Formula & Symmetry & Case & Theory & Remark & Result & observed \\
\hline
AuCrS2 & P-3m1 & - & DFT (PBE) & doubtful & DOS within ~0.2 eV of E_F 0.125 states/eV per atom; spin polarisation of the electronic states near the Fermi level 65.84 % & - \\
GaCuI4 & I-4 & (001) biaxial strain, ε = +2.25% & DFT (PBEsol) & - & unit cell dimension a 6.264 angstrom; cell parameter along the c axis 11.12 angstrom; crystal density 4.877 g/cc; average nearest-neighbour interatomic distance 2.574 angstrom; shortest Cu–neighbor distance in the first coordination shell 2.573 angstrom; longest Cu–neighbour distance in the first coordination sphere 2.573 angstrom & unstrained GaCuI4 (I-4): a = 6.123, c = 11.497 Å (diffraction) \\
CuIn2GeO6 & P-6m2 & - & DFT (PBE) & - & magnetic moment 0.11 μB/atom & - \\
Ge2SeTe & P4/mmm & at 1.5 GPa & LAK & - & computed electronic band gap 0.00 eV & - \\
SnZrPb2O6 & P4/mmm & - & DFT (PBEsol) & - & heat of formation -1.98 eV per atom & - \\
ZnCdSSe & P3m1 & - & DFT (PBE) & - & harmonic average of the effective mass of holes over crystal directions 0.259 m0 & - \\
hexagonal close-packed Ru & - & - & r2SCAN meta-GGA & - & unit cell dimension a 2.706 angstrom; cell parameter along the c axis 4.271 angstrom; crystal density 12.39 g/cc; average nearest-neighbour interatomic distance 2.646 angstrom & a = 2.706, c = 4.281 Å (hexagonal), density 12.41 g/cm³ (hcp, 298 K, uncertain) \\
Sc2BGe2 & I4/mmm & - & WC & - & DOS within ~0.2 eV of E_F 0.566 states/eV per atom & - \\
ferberite (WFeO4) & - & [100]–[010] shear strain: +1.5% & MACE-MPA-0 (machine-learned potential) & - & elastic strain energy 0.229 meV/atom; τ 0.406 GPa & - \\
Cd2STe & P-4m2 & (110) biaxial strain, ε = +0.5% & DFT-LDA & - & elastic strain energy 0.182 meV/atom; mean in-plane stress σ_∥ (positive = tensile) 0.205 GPa & - \\
Ir3Fe & Pm-3m & - & DFT (PBE) & not the ground state & lowest optical phonon frequency at Γ (imaginary shown as negative) 92.66 cm⁻¹ & - \\
Ta2MgO6 & P42/mnm & 12 GPa & GLLB-SC & - & computed smallest direct gap 5.558 eV & Ta2MgO6 (P42/mnm): optical gap 4.28 eV (at an unstated temperature, from the absorption edge in transmission, on a single crystal) \\
hexagonal delafossite ScCuO2 & - & - & GW (G0W0 from PBEsol) & - & computed smallest direct gap 3.514 eV & ScCuO2 (3-layer polytype, R-3m): optical gap 3.88 eV (powder, UV-vis absorption spectra) \\
SnC & R-3m & - & DFT (PBE) & - & DOS within ~0.2 eV of E_F 0.143 states/eV per atom; VRH shear modulus G 39.32 GPa; Hill-averaged Young's modulus 103.3 GPa; single-crystal elastic constant C11 199.0 GPa; single-crystal elastic constant C12 50.88 GPa; single-crystal elastic constant C13 29.25 GPa & - \\
antifluorite Be2C & - & - & r2SCAN meta-GGA & - & K_0 204 GPa & - \\
Re2Te3S & - & atomically thin sheet & rSCAN & doubtful & WF 4.39 eV & - \\